First-principles data

NbWHf2O8 (Immm) / PBEsol / formation energy from the elements -2.8 eV per atom
ZnGe2SnO5 (P3m1) / rVV10 (remark: doubtful) / unit-cell edge length c 14.90 Å
silica (SiO2) (Fddd, no. 70), +1% biaxial strain in the (001) plane, other dimensions held / PBEsol / directional harmonic mean hole mass ⟨1/m_h*⟩⁻¹ 2.331 m_e / strain energy per atom 1.811 meV/atom / average in-plane stress (σ_xx + σ_yy)/2 (tensile > 0) 2.472 GPa
Ba2 Hf1 O6 Zr1 (P4/mmm, no. 123) / PBE (remark: doubtful: it includes the strain energy of another functional's geometry) / formation energy from the elements -3.5 eV per atom
Cd1 Te2 Zn1 (R3m, no. 160) / PBE / lattice constant a 4.519 Å / unit-cell edge length c 22.27 Å / crystal density 5.477 g/cm³ / mean nearest-neighbor separation 2.726 Å / distance from cadmium to the closest atom in its first coordination shell 2.824 Å / largest Cd–ligand distance in the first coordination shell 2.853 Å
titanium nitride (TiN), -1.5% biaxial strain in the (110) plane / GFN1-xTB (tight binding) / strain energy per atom 4.606 meV/atom / average in-plane stress (σ_xx + σ_yy)/2 (tensile > 0) -5.939 GPa
cobalt disilicide (CoSi2) (Cmce, no. 64) / LDA (remark: doubtful: it includes the strain energy of another functional's geometry) / formation energy from the elements -0.6 eV per atom; vs experimental value: CoSi2 (Fm-3m): formation enthalpy = -99 kJ/mol (298 K)
NiO2 (R-3m) / r2SCAN0 / calculated direct band gap 3.792 eV
hafnium oxide (HfO2) (Pbca, no. 61), at 8 GPa / PBE / atomic volume 11 Å3/atom; vs experimental value: HfO2 (Pbca) at ambient pressure: volume = 11.04 Å³/atom (diffraction)
Bi1 Ga1 Ni2 (Pmn21, no. 31) / PBE / electronic DOS in a window of about ±0.2 eV centered on the Fermi energy 0.612 states/eV per atom
C1 In2 S1 (R3m, no. 160) / LDA (remark: without LO-TO splitting) / highest Γ-point phonon frequency 547 cm⁻¹
Ge1 Si10 Sn1 (Cm, no. 8) / PBE / conduction-band effective mass 0.27 m_e